Computed values

| Crystal | Symmetry | Case | Theory | Remark | Result | expt. |
|---|---|---|---|---|---|---|
| TiZrHf₂O₈ | P-42m, no. 111 | +2.4% biaxial strain parallel to (001), zero out-of-plane strain | PBEsol | doubtful | harmonic mean of the directional hole effective masses 2.481 mₑ | - |
| cubic KBH4 | F-43m | +1% uniaxial strain along [110] | r2SCAN | - | harmonic mean of the directional hole effective masses 1.579 mₑ; E_strained − E_unstrained 0.044 meV atom⁻¹; σ (uniaxial, tension positive) 0.239 GPa | - |
| Sn2ScTaO6 | P4/mmm | - | PBE | doubtful | harmonic mean of the directional hole effective masses 0.424 mₑ | - |
| W₃S₅Se | - | two-dimensional crystal, uniaxial strain εxx = +2.25%, x ∥ shortest lattice vector | BLYP | - | harmonic mean of the directional hole effective masses 2.388 mₑ | - |
| PbCdS2 | P3m1 | at 4 GPa | GLLB-SC | - | harmonic mean of the directional hole effective masses 0.678 mₑ | - |
| ordered Cd₀.₅Zn₀.₅Se | P3m1, no. 156 | same cell size and shape as CdZnS₂ | r2SCAN | - | harmonic mean of the directional hole effective masses 0.362 mₑ | - |
| TaBa₂ScO₆ | P4/mmm, no. 123 | P4/mmm ordering, 67% unlike pairs | PBEsol | doubtful | harmonic mean of the directional hole effective masses 0.718 mₑ | - |
| NaLiB2O4 | I-4 | -3.6% uniaxial strain along [110], other dimensions held | PBE | - | harmonic mean of the directional hole effective masses 3.760 mₑ; E_strained − E_unstrained 9.270 meV atom⁻¹; σ (uniaxial, tension positive) -9.574 GPa | - |
| SnZn₂GeO₆ | R3, no. 146 | (10-10) in-plane biaxial strain of +0.75% | PBEsol | - | harmonic mean of the directional hole effective masses 2.569 mₑ; E_strained − E_unstrained 1.074 meV atom⁻¹; mean in-plane stress σ∥ (positive = tensile) 2.446 GPa | - |
| La3YO6 | P3m1 | +1% biaxial strain in the (0001) plane | PBE | doubtful | harmonic mean of the directional hole effective masses 3.215 mₑ | - |
| lithium orthotitanate (Li₄TiO₄) | Cmcm, no. 63 | [001] axis strained uniaxially by +1% | PBE+U | doubtful | harmonic mean of the directional hole effective masses 2.071 mₑ | - |
| 3R-MoSSe | R3m, no. 160 | [11-20] axis strained uniaxially by -1% | GFN1-xTB (tight binding) | - | harmonic mean of the directional hole effective masses 1.159 mₑ; E_strained − E_unstrained 0.749 meV atom⁻¹; σ (uniaxial, tension positive) -1.323 GPa | - |
| tetragonal barium peroxide | I4/mmm, no. 139 | +3% [110] uniaxial strain, lateral dimensions fixed | PBE | - | harmonic mean of the directional hole effective masses 2.792 mₑ; E_strained − E_unstrained 5.541 meV atom⁻¹; σ (uniaxial, tension positive) 3.255 GPa | - |
| Al₃ScO₆ | R3, no. 146 | (0001) in-plane biaxial strain of -0.5% | PBEsol | doubtful | harmonic mean of the directional hole effective masses 2.886 mₑ | - |
| Cu2PbO2 | C2/c | +2.25% shear strain between [001] and [010] | mBJ | - | harmonic mean of the directional hole effective masses 2.305 mₑ | - |
| SnGeHf₂O₆ | - | two-dimensional crystal, both in-plane lattice constants changed by +0.5% | PBEsol | - | harmonic mean of the directional hole effective masses 1.333 mₑ; E_strained − E_unstrained 0.402 meV atom⁻¹; mean normal membrane stress (tension positive) 0.723 N/m | - |
| HfSSe | C2/m | - | LDA | doubtful: the gap is so narrow that the bands may be inverted | harmonic mean of the directional hole effective masses 0.248 mₑ | - |
| titanium orthosilicate (TiSiO₄) | I4₁md, no. 109 | - | PBEsol | - | harmonic mean of the directional hole effective masses 1.544 mₑ | - |
| cuprite (copper(I) oxide) | - | - | WC | - | harmonic mean of the directional hole effective masses 0.356 mₑ; modulus of rigidity (Hill average) 2.08 GPa; E_VRH 6.21 GPa; elastic stiffness coefficient c11 136.3 GPa; elastic stiffness coefficient c12 128.7 GPa | hole mass 0.7 m_e (cuprite, single crystal, 1.2 K, magneto-absorption up to 32 T with exciton level fit), shear modulus 10.35 GPa (cuprite), Young's modulus 30.1 GPa, C11 126.1 GPa (cuprite, 293 K), C12 105 GPa (cuprite, simple cubic, quoted earlier experiment) |
| Bi₂Sb₂S₃Te₃ | R3m, no. 160 | (001) in-plane biaxial strain of +2% | r²SCAN+D3(BJ) | - | harmonic mean of the directional hole effective masses 0.543 mₑ | - |
| c-boron nitride | - | - | r²SCAN+D3(BJ) | - | harmonic mean of the directional hole effective masses 0.503 mₑ | - |
| Sn2GaTaO6 | P4/mmm | - | mBJ | doubtful | harmonic mean of the directional hole effective masses 0.599 mₑ | - |
| WSeS | P-6m2 | - | PBE+D3(BJ) | - | harmonic mean of the directional hole effective masses 0.800 mₑ | - |
| K6ZnSe4 | P63mc | at 1 GPa | PBE | - | harmonic mean of the directional hole effective masses 1.043 mₑ | - |